Calculated properties

AlBN2 (space group R3m), +0.75% strain applied along the [0001] axis / r2SCAN / average Poisson strain: -0.105 %
Ta3In (space group P4/mmm), biaxial ε∥ = +2.4%, (100) plane / mBEEF / volume: 18.7 Å^3/atom
HfTa2Al4 (space group I4/mmm) / PBEsol / formation energy per atom: -0.30 eV/atom
CoNiGa2Ge2 (space group P-4m2) / LDA (remark: doubtful: it includes the strain energy of another functional's geometry) / enthalpy of mixing ΔH_mix from the P4/nmm end members CoGaGe and NiGaGe: 6.597 meV/atom
Al5P3Se3 (space group Pmm2) / PET-MAD-S 1.6 (machine-learned potential) / softest optical mode frequency at q = 0 (negative if unstable): 59.90 1/cm / isotropic average of the lattice thermal conductivity tensor at room temperature: 15.88 W m⁻¹ K⁻¹ / average κL at room temperature (isotopically pure): 16.97 W m⁻¹ K⁻¹
cooperite (platinum monosulfide), biaxial ε∥ = -0.8%, (110) plane / GFN1-xTB (tight binding) (remark: doubtful: it relaxed to a cell whose proportions differ from the given one's by over 8%) / volume: 18.6 Å^3/atom [experiment: unstrained PtS (P42/mmc): volume 18.36 Å³/atom (diffraction)]
GaB2As2Sb (space group P3m1) / PBEsol / reciprocal of the direction-averaged inverse hole effective mass: 0.171 m_0 / Hill shear modulus: 69.49 GPa / E_VRH: 167.8 GPa / elastic modulus C11: 191.9 GPa / elastic modulus C12: 45.26 GPa
Se2Cl (space group C2/m) / rVV10 / softest optical mode frequency at q = 0 (negative if unstable): 42.38 1/cm
Al6P2As3Sb (space group Pmm2) / r2SCAN (remark: without LO-TO splitting) / highest phonon wavenumber at q = 0 (without LO–TO splitting): 436 1/cm
Hg2Zn4S3Te3 (space group P3m1) / PET-OMAD-S (machine-learned potential) / formation energy per atom: -0.38 eV/atom
ordered BaSn0.75Ge0.25O3 (space group P1) / r2SCAN+D3(BJ)-ATM / reciprocal of the direction-averaged inverse hole effective mass: 4.154 m_0
TiAu2 (space group I4/mmm), (100) in-plane biaxial strain of +2.4%, no out-of-plane cell relaxation / PBEsol / softest optical mode frequency at q = 0 (negative if unstable): 105.2 1/cm
CaVNiAs2 (space group I-4m2), in the SrVNiAs2 lattice / r2SCAN / net spin moment: 0.25 μB/atom
CdHg3Zn4Se8 (space group P3m1) / B1WC / calculated smallest valence-to-conduction band gap at the same k-point: 0.659 eV
CaBiTe3 (space group C2/m) / vdW-DF3-opt2 / volume: 40.0 Å^3/atom
HfGa7 (space group Fm-3m) / OFR2 / formation energy per atom: -0.08 eV/atom
TlCdFBr2 (space group P2_1/m) / rVV10 / volume: 27.2 Å^3/atom
Y2Cu3In (space group Cm) / PBEsol / D(E) averaged from about 0.2 eV below to about 0.2 eV above EF: 0.602 states/eV per atom / Hill shear modulus: 25.85 GPa / E_VRH: 70.61 GPa / unscreened plasma energy averaged over polarisation directions: 3.638 eV / ρ0λ averaged over transport directions: 15.24 10⁻¹⁶ Ω m² / isotropic Poisson ratio (VRH): 0.366
BClBrI (space group P2_1/m) / SCAN+rVV10 / volume: 31.8 Å^3/atom
Ba2V2Se2OF2 (space group I4/mmm) / LDA (VWN) (remark: not the ground state) / net spin moment: 0.39 μB/atom
CuAgSn8 (space group C222) / r2SCAN / D(E) averaged from about 0.2 eV below to about 0.2 eV above EF: 0.424 states/eV per atom
MgAs2O6 (space group P-31m) / vdW-DF-C09 / volume: 10.4 Å^3/atom
VGeP (space group P4/nmm), in the TaGeP lattice / vdW-DF-cx / D(E) averaged from about 0.2 eV below to about 0.2 eV above EF: 0.379 states/eV per atom
Na2HgTe2 (space group I4/mmm) / GW (G₀W₀@PBEsol) / E_onset (α = 10 μm⁻¹): 3.776 eV / reflectance at 589 nm: 15.87 % / refractive index at 589 nm: 2.324 / 589 nm extinction coefficient: 0.000 / refractive index at 193 nm: 1.831 / 193 nm extinction coefficient: 1.391